crystal & symmetry & case & functional & remark & result & lab value \\
\hline
Ga$_{3}$Al$_{4}$P$_{2}$As$_{5}$ & Cm & - & GFN1-xTB (tight binding) & - & V/N 22 Å^3/atom & - \\
In$_{2}$Al$_{3}$N$_{5}$ & R3m & - & PBEsol & - & V/N 12 Å^3/atom & - \\
LiFeF$_{4}$ & I4$_{1}$/amd & 5 GPa & mBJ & not the ground state & magnetic moment per atom 0.8 μB per atom & - \\
BiAlO$_{3}$ & R3m & biaxial ε$_{∥}$ = +0.5%, (0001) plane & HSE06@PBE & - & calculated smallest direct gap 4.037 eV & - \\
CuAu-ordered GaAlN$_{2}$ & P-4m2 & uniaxial strain ∥ [001]: -3% & PBE & - & min. optical phonon freq. at Γ (imag. as negative) 256.7 cm⁻¹; direction-averaged optical dielectric constant 5.213 & Al0.5Ga0.5N (alloy, P63mc): electronic permittivity 4.4 (film, in the basal plane, infrared ellipsometry) \\
L10 NiFe & - & uniaxial strain ∥ [100]: +1% & PBEsol & - & density of states within about 0.2 eV of the Fermi energy 0.646 states/eV per atom; average Fermi velocity 4.548 10⁵ m/s; spin polarisation in the vicinity of the Fermi level -34.50 %; largest local spin magnetic moment μ$_{spin}$ 2.550 μ_B & unstrained NiFe (alloy, Fm-3m): ordered moment 2.6 μB (for Fe, neutron diffuse scattering) \\
SrLa2P2Cl2 & Cc & +0.5% biaxial strain in the (001) plane & PBEsol & - & maximum first-shell bond length around chlorine 3.778 Å; relative change in the (001) interplanar spacing -0.390 % & - \\
Si & P63/mmc & - & PBE & - & V/N 14 Å^3/atom & Si (Fd-3m): volume 20.02 Å³/atom (298 K, diffraction) \\